r2SCAN gives Co$_{2}$PdPtGe$_{2}$ (space group Amm2) a V/N of 13.8 A^3/atom.
r2SCAN gives Ba$_{2}$SrGe$_{2}$ (space group P2$_{1}$/c) (remark: the magnetic order is undecided) a magnetic moment per atom of 0.02 μB per atom.
r2SCAN predicts that CrRh4 (space group R-3m) has an E$_{form}$ of -0.04 eV per atom.
r2SCAN+rVV10 predicts that MgGaAt$_{5}$ (space group C2/m) has a V/N of 44.2 A^3/atom.
r2SCAN+rVV10 gives Al$_{4}$As$_{2}$Se$_{3}$ (space group Cc) a calculated density of 3.81 g/cm^3, an E$_{compound}$ − E$_{competing}$ phases of 5 meV/atom and an atomization energy per atom of 4.06 eV per atom.
r2SCAN+U+rVV10 predicts that SnMo2O6 (space group Pbcn) has a magnetization of 0.00 T and an energy advantage of parallel spin alignment over the best alternative arrangement of -2 meV per magnetic atom.
r2SCAN gives Co$_{2}$B (dicobalt boride) (space group I4/mcm) a bulk modulus of 280 GPa.
r2SCAN predicts that B2 TiCo (space group Pm$\bar{3}$m) has a bulk modulus of 161 GPa. When it is measured, the bulk modulus is 154 GPa.
HSE06 predicts that SnS6 (space group P-1) has a calculated band-gap energy of 1.62 eV.
r2SCAN+U predicts that Mn$_{2}$GeWO$_{6}$ (space group P1) has a modulus of rigidity of 55 GPa and a Young's modulus E of 147 GPa.
optB86b-vdW gives SbSI (antimony sulfoiodide) (space group P3m1) a magnetic moment per atom of 0.00 μB per atom.
the RPA on formation and cohesion (on r2SCAN's orbitals) predicts that Ti$_{5}$CN$_{4}$ (space group I4/m) (remark: from hcp Ti) has a RPA formation energy of -1.62 eV per atom.
r2SCAN+rVV10 gives HgWI$_{6}$ (space group P$\bar{1}$) a calculated minimum direct band gap of 1.06 eV.
r2SCAN gives SrIn$_{2}$SnN$_{4}$ (space group R3m) an E$_{form}$ of -0.23 eV per atom.
r2SCAN predicts that Sc$_{2}$AlN$_{3}$ (space group Pmn2$_{1}$) has a calculated density of 3.93 g/cm^3, an E$_{compound}$ − E$_{competing}$ phases of 79 meV/atom and an atomization energy per atom of 6.25 eV per atom.
r2SCAN predicts that HfTiMn$_{3}$Si (space group R3m) has a V/N of 14.4 A^3/atom.